DFT results

Calculations on SnSi$_{4}$C$_{5}$ [P3m1, #156] with GGA-PBEsol yield a unit-cell parameter a of 3.175 Å, a lattice parameter c of 13.07 Å, a crystal density of 4.238 g/cm^3, a mean nearest-neighbour distance of 1.903 Å, a minimum first-shell distance around C of 1.845 Å and a longest C–X distance (X = first-shell neighbor) of 2.050 Å.

Calculations on WMoN2 [P-3m1] (+3% biaxial strain in the (11-20) plane) with r²SCAN yield a unit-cell parameter a of 2.897 Å, a lattice parameter c of 17.73 Å, a crystal density of 12.22 g/cm^3, a mean nearest-neighbour distance of 2.196 Å, a minimum first-shell distance around N of 2.185 Å and a longest N–X distance (X = first-shell neighbor) of 2.258 Å.

Calculations on hcp Au [P6$_{3}$/mmc, #194] (-0.5% isotropic strain within the (11$\bar{2}$0) plane) with GGA-PBE yield a unit-cell parameter a of 2.918 Å, a lattice parameter c of 4.849 Å, a crystal density of 18.15 g/cm^3, a mean nearest-neighbour distance of 2.918 Å, a minimum first-shell distance around Au of 2.918 Å and a longest Au–X distance (X = first-shell neighbor) of 2.957 Å. When unstrained Au (Fm-3m) is measured, the density is 19.3 g/cm³ (pure). When unstrained Au (P63/mmc) is measured, a = 2.9, c = 4.88 Å (diffraction).

Calculations on BaSrCa$_{2}$Ti$_{4}$O$_{12}$ [I4/mmm, #139] (+1% isotropic strain within the (001) plane) with GGA-PBE yield a unit-cell parameter a of 5.618 Å, a lattice parameter c of 15.61 Å, a crystal density of 4.641 g/cm^3, a mean nearest-neighbour distance of 2.114 Å, a minimum first-shell distance around Ti of 1.909 Å and a longest Ti–X distance (X = first-shell neighbor) of 1.994 Å.

With GGA-PBE, we obtain for GaAlSb$_{2}$ [P$\bar{4}$m2, #115] (-2% isotropic strain within the (001) plane) a unit-cell parameter a of 4.319 Å, a lattice parameter c of 6.316 Å, a crystal density of 4.796 g/cm^3, a mean nearest-neighbour distance of 2.674 Å, a minimum first-shell distance around Al of 2.677 Å and a longest Al–X distance (X = first-shell neighbor) of 2.677 Å.

Calculations on Hf$_{3}$V$_{2}$N$_{5}$ [R$\bar{3}$m, #166] with GGA-PBEsol yield a unit-cell parameter a of 3.099 Å, a lattice parameter c of 36.88 Å, a crystal density of 11.49 g/cm^3, a mean nearest-neighbour distance of 2.151 Å, a minimum first-shell distance around N of 2.110 Å and a longest N–X distance (X = first-shell neighbor) of 2.242 Å.

Calculations on Ti3MoAl8 [Imm2] (+1.5% biaxial strain in the (001) plane) with GGA-PBEsol yield a unit-cell parameter a of 3.959 Å, a b-axis lattice constant of 3.982 Å, a lattice parameter c of 23.80 Å, a crystal density of 4.030 g/cm^3, a mean nearest-neighbour distance of 2.697 Å and a minimum first-shell distance around Ti of 2.713 Å.

With GGA-PBE, we obtain for PdAuAl$_{4}$ [R$\bar{3}$m, #166] (at 7.5 GPa) a unit-cell parameter a of 4.150 Å, a lattice parameter c of 20.48 Å, a crystal density of 6.710 g/cm^3, a mean nearest-neighbour distance of 2.516 Å, a minimum first-shell distance around Al of 2.492 Å and a longest Al–X distance (X = first-shell neighbor) of 2.930 Å.

Calculations on zinc blende CdTe (uniaxially strained by -0.5% along [111]) with GGA-PBEsol yield a unit-cell parameter a of 6.489 Å, a crystal density of 5.836 g/cm^3, a mean nearest-neighbour distance of 2.808 Å, a minimum first-shell distance around Cd of 2.808 Å, a longest Cd–X distance (X = first-shell neighbor) of 2.810 Å and a mean transverse strain ε$_{trans}$ of 0.151 %. In experiments on unstrained CdTe (sphalerite, F-43m), a = 6.477 Å (298 K). In experiments on unstrained CdTe (zincblende, F-43m), the density is 5.854 g/cm³.

With GGA-PBEsol, we obtain for Al$_{3}$Ga$_{3}$N$_{4}$As$_{2}$ [Amm2, #38] a unit-cell parameter a of 4.025 Å, a b-axis lattice constant of 3.203 Å, a lattice parameter c of 27.48 Å, a crystal density of 4.649 g/cm^3, a mean nearest-neighbour distance of 2.018 Å and a minimum first-shell distance around As of 2.432 Å.

Calculations on PdNiGeSi [Pm] (+1.5% biaxial strain in the (001) plane) with GGA-PBE yield a unit-cell parameter a of 5.746 Å, a b-axis lattice constant of 3.401 Å, a lattice parameter c of 5.971 Å, a crystal density of 7.565 g/cm^3, a mean nearest-neighbour distance of 2.394 Å and a minimum first-shell distance around Ge of 2.444 Å.

Calculations on SnGeBi$_{2}$Te$_{5}$ [R3m, #160] (-1.2% isotropic strain within the (0001) plane) with rev-vdW-DF2 yield a unit-cell parameter a of 4.299 Å, a lattice parameter c of 55.06 Å, a crystal density of 7.049 g/cm^3, a mean nearest-neighbour distance of 3.019 Å, a minimum first-shell distance around Te of 2.864 Å and a longest Te–X distance (X = first-shell neighbor) of 3.289 Å.

With GGA-PBE, we obtain for InGaSb$_{2}$ [P3m1, #156] a unit-cell parameter a of 4.531 Å, a lattice parameter c of 7.479 Å, a crystal density of 5.345 g/cm^3, a mean nearest-neighbour distance of 2.745 Å, a minimum first-shell distance around In of 2.822 Å and a longest In–X distance (X = first-shell neighbor) of 2.873 Å.

Calculations on TiRu$_{3}$O$_{8}$ [P2/m, #10] (-2% isotropic strain within the (001) plane) with GGA-PBEsol yield a unit-cell parameter a of 4.435 Å, a b-axis lattice constant of 2.990 Å, a lattice parameter c of 9.260 Å, a crystal density of 6.479 g/cm^3, a mean nearest-neighbour distance of 1.935 Å and a minimum first-shell distance around O of 1.914 Å.

Calculations on CdZn$_{5}$S$_{6}$ [R3m, #160] with GGA-PBEsol yield a unit-cell parameter a of 3.833 Å, a lattice parameter c of 56.84 Å, a crystal density of 4.350 g/cm^3, a mean nearest-neighbour distance of 2.332 Å, a minimum first-shell distance around Cd of 2.466 Å and a longest Cd–X distance (X = first-shell neighbor) of 2.507 Å.

Calculations on YScGa$_{4}$N$_{6}$ [Cm, #8] (-1.2% isotropic strain within the (001) plane) with GGA-PBE yield a unit-cell parameter a of 5.790 Å, a b-axis lattice constant of 10.05 Å, a lattice parameter c of 5.331 Å, a crystal density of 5.317 g/cm^3, a mean nearest-neighbour distance of 1.995 Å and a minimum first-shell distance around Y of 2.236 Å.

Calculations on TaWRu$_{2}$ [Pmmm, #47] (at 5 GPa) with GGA-PBEsol yield a unit-cell parameter a of 2.872 Å, a b-axis lattice constant of 3.611 Å, a lattice parameter c of 5.708 Å, a crystal density of 15.90 g/cm^3, a mean nearest-neighbour distance of 2.706 Å and a minimum first-shell distance around Ta of 2.727 Å.

With r²SCAN, we obtain for Ti$_{3}$MoN$_{2}$ [Imm2, #44] (uniaxially strained by -1.5% along [010]) a unit-cell parameter a of 4.201 Å, a b-axis lattice constant of 4.117 Å, a lattice parameter c of 8.586 Å, a crystal density of 5.984 g/cm^3, a mean nearest-neighbour distance of 2.030 Å and a minimum first-shell distance around N of 1.987 Å.

Calculations on Sc$_{5}$AlN$_{6}$ [C2/m, #12] (+1% isotropic strain within the (001) plane) with GGA-PBE yield a unit-cell parameter a of 13.88 Å, a b-axis lattice constant of 3.180 Å, a lattice parameter c of 6.263 Å, a crystal density of 4.148 g/cm^3, a mean nearest-neighbour distance of 2.207 Å and a minimum first-shell distance around Al of 2.176 Å.

Calculations on Nb$_{4}$VN$_{5}$ [P$\bar{6}$m2, #187] (+1% isotropic strain within the (0001) plane) with GGA-PBEsol yield a unit-cell parameter a of 2.928 Å, a lattice parameter c of 14.00 Å, a crystal density of 7.870 g/cm^3, a mean nearest-neighbour distance of 2.185 Å, a minimum first-shell distance around Nb of 2.209 Å and a longest Nb–X distance (X = first-shell neighbor) of 2.218 Å.

Calculations on CaNi$_{2}$Ga$_{3}$ [Cmcm, #63] with GGA-PBE yield a unit-cell parameter a of 9.781 Å, a b-axis lattice constant of 7.891 Å and a lattice parameter c of 5.159 Å.

With GGA-PBE, we obtain for WTi$_{2}$V$_{2}$C$_{5}$ [R3m, #160] (+0.8% isotropic strain within the (0001) plane) a unit-cell parameter a of 3.045 Å, a lattice parameter c of 36.88 Å, a crystal density of 7.428 g/cm^3, a mean nearest-neighbour distance of 2.135 Å, a minimum first-shell distance around C of 2.082 Å and a longest C–X distance (X = first-shell neighbor) of 2.183 Å.

With PBE+D3(BJ), we obtain for 1T-TaSe2 [P-3m1] (at 2 GPa) a unit-cell parameter a of 3.412 Å, a lattice parameter c of 6.010 Å, a crystal density of 9.286 g/cm^3, a mean nearest-neighbour distance of 2.585 Å and an average distance from the Ta site to its 6 nearest neighbors of 2.585 Å. When TaSe2 (1T, P-3m1) at ambient pressure is measured, a = 3.477, c = 6.272 Å and the density is 8.569 g/cm³.

Calculations on Ti$_{2}$NbCu$_{3}$ [P3m1, #156] (at 15 GPa) with GGA-PBEsol yield a unit-cell parameter a of 2.617 Å, a lattice parameter c of 13.18 Å, a crystal density of 8.055 g/cm^3, a mean nearest-neighbour distance of 2.568 Å and an average distance from the Nb site to its 12 nearest neighbors of 2.714 Å.